First-principles data

Task: estimate the PBEsol result for Sr2Y2O4IBr (P4mm).
Answer: atomic volume 21.2 Å^3/atom

Q: What does MS1 give for Be2Ag4SiGeS8 (Amm2)?
A: The atomic volume is 19.5 Å^3/atom.

Q: What does r²SCAN give for TaNb3W2Mo6 (Immm) (pressurized to 9 GPa)?
A: The atomic volume is 15.8 Å^3/atom.

Task: estimate the r²SCAN result for Ta7Mo (R-3m).
Answer: atomic volume 17.7 Å^3/atom

Q: What does r2SCAN+D3(BJ) give for Sc6S2Se2Te5 (C2/m)?
A: The atomic volume is 27.1 Å^3/atom.

Q: What does PBEsol give for Co4Ga3Ge (P4/mmm) (pressurized to 10 GPa)?
A: The atomic volume is 11.1 Å^3/atom.

Q: What does r2SCAN+rVV10 give for Mo3Pt4Co (Cmm2)?
A: The atomic volume is 14.6 Å^3/atom.

Task: estimate the TM result for NaLiNb2S4 (P-3m1).
Answer: atomic volume 16.5 Å^3/atom

Task: estimate the PBEsol result for AgCuZn4 (C2/m).
Answer: atomic volume 13.8 Å^3/atom

Task: estimate the r²SCAN result for AgBSe2 (I-42d).
Answer: atomic volume 19.1 Å^3/atom

Measurements on CClN (Pmmn) find a volume of 21.63 Å³/atom (diffraction).
Task: estimate the vdW-DF3-opt2 result for CClN (I4mm).
Answer: atomic volume 22.4 Å^3/atom

Q: What does r²SCAN give for Gd2Mn2O7 (C2/m) (uniaxially strained by -1.2% along [100])?
A: The atomic volume is 14.7 Å^3/atom.

Task: estimate the r²SCAN result for BaAl4O7 (C2/c) (uniaxially strained by +3.6% along [001]).
Answer: atomic volume 14.1 Å^3/atom

Q: What does r2SCAN+rVV10 give for V3Ag (Pm-3m) (pressurized to 2.5 GPa)?
A: The atomic volume is 14.0 Å^3/atom.

Task: estimate the MACE-MPA-0 (machine-learned potential) result for Ti2Fe2Co2AlGa (P-4m2).
Answer: atomic volume 12.3 Å^3/atom

In experiments on MgS (Fm-3m), the volume is 17.61 Å³/atom (diffraction).
Task: estimate the WC result for niningerite (MgS).
Answer: atomic volume 17.5 Å^3/atom

Q: What does r²SCAN give for Ga2AlAsP2 (C2221)?
A: The atomic volume is 21.1 Å^3/atom.

Task: estimate the r²SCAN result for Ta4Re3 (I4/mmm).
Answer: atomic volume 16.5 Å^3/atom

Q: What does HSE06 give for W2O5 (C2/c) ((001) in-plane biaxial strain of -3%)?
A: The atomic volume is 11.2 Å^3/atom.

Q: What does PET-OMat-S (machine-learned potential) give for BaYCu2Ge2 (P-3m1)?
A: The atomic volume is 22.5 Å^3/atom.

Task: estimate the PET-OMAD-S (machine-learned potential) result for Cs2RbSbF6 (Fm-3m).
Answer: atomic volume 22.7 Å^3/atom

Q: What does LAK give for PbTi2GeO6 (Fm-3m) (at 8 GPa)?
A: The atomic volume is 11.7 Å^3/atom.

Experiment gives Mo3Pt (Pm-3n) at ambient pressure a volume of 15.50 Å³/atom (diffraction).
Task: estimate the mBEEF result for A15 Mo3Pt (pressurized to 5 GPa).
Answer: atomic volume 14.9 Å^3/atom

Measurements on GaSe (P63/mmc) at ambient pressure find a volume of 24.24 Å³/atom (diffraction).
Task: estimate the rev-vdW-DF2 result for γ-GaSe (R3m) (pressurized to 3 GPa).
Answer: atomic volume 23.0 Å^3/atom